Simulation summary

[LDA] InScO3 (space group P3m1): volume per atom = 11.3 Å3/atom
[rev-vdW-DF2] B1 HK: volume per atom = 22.3 Å3/atom; vs lab value: volume 23.15 Å³/atom (diffraction)
[LDA] rock-salt InTe, +0.5% (001) biaxial strain: mass density = 7.122 g/cm^3, ⟨dNN⟩ = 3.030 Å, shortest center-to-vertex distance in the Te coordination polyhedron = 3.030 Å, distance from Te to its farthest first-shell neighbor = 3.054 Å, strain along the (001) plane normal = -0.302 %; vs lab value: unstrained InTe (I4/mcm): density 6.29 g/cm³ (298 K)
[rigid-ion Morse (force field)] Li4TiO4 (space group Cmcm): volume per atom = 10.1 Å3/atom
[PBE+D3(BJ)] trigonal ClCuPSb (space group P3m1, no. 156): calculated E_gap = 0.44 eV
[SevenNet-0+D3(BJ) (machine-learned potential)] tetragonal LaO8Si2Ta (space group I-4m2, no. 119): volume per atom = 11.9 Å3/atom
[AM05] B1 CZr: DOS within ~0.2 eV of EF = 0.157 states/eV per atom, average Fermi velocity = 5.604 10⁵ m/s
[PBE] tetragonal AuZr2 (space group I4/mmm, no. 139): DOS within ~0.2 eV of EF = 0.527 states/eV per atom, average Fermi velocity = 4.183 10⁵ m/s
[PBE] tetragonal CuScSe4Zn2 (space group I-42m, no. 121): orientationally averaged effective hole mass (harmonic average) = 0.967 m0
[LDA] CuAsO (space group Pnma): formation energy = -0.54 eV atom⁻¹
[mBJ] tetragonal CsF2Na (space group P4/mmm, no. 123) (remark: doubtful): average electron effective mass = 0.74 m0
[PBE] trigonal AlBN2 (space group P3m1, no. 156), -0.8% (0001) biaxial strain: calculated Eg (direct) = 5.080 eV
[PBEsol] rhombohedral C2NbZr (space group R-3m, no. 166), constrained to the TiNbC2 lattice: ⟨dNN⟩ = 2.172 Å, average of the 6 shortest interatomic distances from the Zr site = 2.219 Å
[PET-OMAD-S (machine-learned potential)] hexagonal MoN5W4 (space group P-6m2, no. 187): elastic constant C44 = 80.81 GPa
[AM05] orthorhombic HfS4Sn (space group Imma, no. 74): orientationally averaged effective hole mass (harmonic average) = 0.704 m0
[PBE+D3(BJ)] hexagonal MgNaP (space group P6_3mc, no. 186): calculated E_gap = 0.87 eV